Simulation summary

[LDA] Sb2Te3 (R-3m), +4.5% uniaxial strain along [11-20]: computed band gap = 0.0 eV; vs expt.: unstrained Sb2Te3 (tetradymite, R-3m): band gap = 0.3 eV (298 K)
[B3LYP] HScO2 (Pmn21): computed band gap = 6.6 eV
[GGA-PBE] Nb4BPTe2 (P-3m1), +1.5% biaxial strain in the (0001) plane, other dimensions held: mean distance to the nearest neighbour = 2.539 Å, shortest distance from P to its first shell of neighbours = 2.444 Å, longest distance from P to its first shell of neighbours = 2.444 Å
[GGA-PBE] ZnAuLa2 (P4/mmm), +1.6% biaxial strain in the (001) plane: lattice constant a = 3.855 Å, lattice constant c = 7.343 Å, density = 8.219 g/cm³, mean distance to the nearest neighbour = 3.285 Å, shortest distance from Zn to its first shell of neighbours = 3.284 Å, longest distance from Zn to its first shell of neighbours = 3.284 Å
[GGA-PBEsol] AlGaAg2O4 (Pc): energy of formation = -1.6 eV/atom
[GLLB-SC] HgI2, two-dimensional crystal: mean electron mass = 0.50 m_e
[PBE0@PBE] demicheleite-(Cl) (BiSCl) (Pnma), +1.5% biaxial strain in the (001) plane: computed smallest direct gap = 3.132 eV; vs expt.: unstrained BiSCl (Pnma): band gap = 1.9 eV (powder)
[GGA-PBEsol] MnAuNiGe (F-43m): density of states within about 0.2 eV of the Fermi level = 0.585 states/eV per atom, mean Fermi velocity = 4.799 10⁵ m/s, spin polarisation near the Fermi level = -11.33 %, largest spin moment on one atom = 3.642 μB
[rigid-ion Morse (force field)] ZnMgO2 (P3m1): volume = 12 Å³/atom
[AM05] Ni5Pd2 (C2/m), spins ferromagnetic: density of states within about 0.2 eV of the Fermi level = 1.672 states/eV per atom, spin polarisation near the Fermi level = -80.03 %, largest spin moment on one atom = 0.708 μB
[GGA-PBE] Zn2YLaCs2Te6 (C2/m), -1% uniaxial strain along [001]: hole mass (harmonic mean over directions) = 0.421 m_e, energy relative to the unstrained cell = 0.593 meV/atom, uniaxial stress, positive in tension = -0.486 GPa
[LDA] BaTi2SnO6 (Fm-3m): computed band gap = 1.4 eV
[GGA-PBE] Bi2O2S (I4/mmm): energy of formation = -0.9 eV/atom
[PET-MAD-S 1.6 (machine-learned potential)] K2Ge2PSb (P3m1) (remark: without LO-TO splitting): top optical phonon = 299 cm-1
[GGA-PBE] ZrHf2GeO8 (P2): mean electron mass = 1.04 m_e
[GGA-PBEsol] Li3Sb (P4/mmm): energy of formation = -0.5 eV/atom
[PBE+D3(BJ)] CdCsF2I (Pmmm), +1% biaxial strain in the (001) plane: mean electron mass = 0.35 m_e
[GGA-PBEsol] Ru6Ta5Ti (P2/m), at 6 GPa: density of states within about 0.4 eV of the Fermi level = 0.590 states/eV per atom
[SevenNet-0 (machine-learned potential)] B2NP (R3m): shear modulus (Hill average) = 77.80 GPa, Young's modulus (Hill average) = 211.4 GPa, elastic constant C11 = 379.0 GPa, elastic constant C12 = 298.4 GPa, elastic constant C13 = 96.68 GPa, elastic constant C33 = 504.5 GPa
[GGA-PBEsol] AlB4N3As2 (Cm), on the lattice of AlB4N3P2: mean distance to the nearest neighbour = 1.656 Å, mean distance from the As site to its 2 nearest neighbours = 1.965 Å
[r²SCAN] GaB4N5 (R3m), -1% biaxial strain in the (10-10) plane: hole mass (harmonic mean over directions) = 0.900 m_e, energy relative to the unstrained cell = 3.894 meV/atom, mean in-plane stress, positive in tension = -8.598 GPa
[PET-OMAD-S (machine-learned potential)] FeSeS (Pmn21), +1.2% biaxial strain in the (100) plane (remark: without LO-TO splitting): top optical phonon = 382 cm-1
[GGA-PBE] ScInN2 (P3m1): lowest optical phonon at the zone centre (negative if imaginary) = 119.2 cm⁻¹, mean electronic relative permittivity = 6.950, long-wavelength refractive index (mean over directions) = 2.636
[GGA-PBE] TiTaCo8Cu2 (R3m), -2% uniaxial strain along [0001]: density of states within about 0.4 eV of the Fermi level = 1.229 states/eV per atom, spin polarisation near the Fermi level = -47.26 %, largest spin moment on one atom = 1.026 μB
[LDA] PbSi2 (P3m1): energy of formation = 0.3 eV/atom
[PW91] AuVO2 (R-3m) (remark: doubtful: it relaxed to a cell whose proportions differ from the given one's by over 8%): energy of formation = -1.7 eV/atom
[mBJ] InSbSe3 (R3m), +1.5% biaxial strain in the (0001) plane, other dimensions held: hole mass (harmonic mean over directions) = 0.702 m_e
[MACE-MPA-0 (machine-learned potential)] Sr2HfSnO6 (C2/m), -1% biaxial strain in the (001) plane: energy relative to the unstrained cell = 2.366 meV/atom, mean in-plane stress, positive in tension = -2.772 GPa
[RPBE] NiPtCo2 (P4/mmm): volume = 13 Å³/atom
[PBE+D3(BJ)] AgGeF6 (P-1): computed band gap = 0.0 eV
[GGA-PBE] Ta2Zr3Al (R32) (remark: doubtful: it includes the strain energy of another functional's geometry): energy of formation = 0.1 eV/atom
[r2SCAN+rVV10] ZrHf2S2Se4, two-dimensional crystal, +2.25% uniaxial strain in its plane, at right angles to a shortest lattice vector (remark: doubtful): electron affinity = 5.0 eV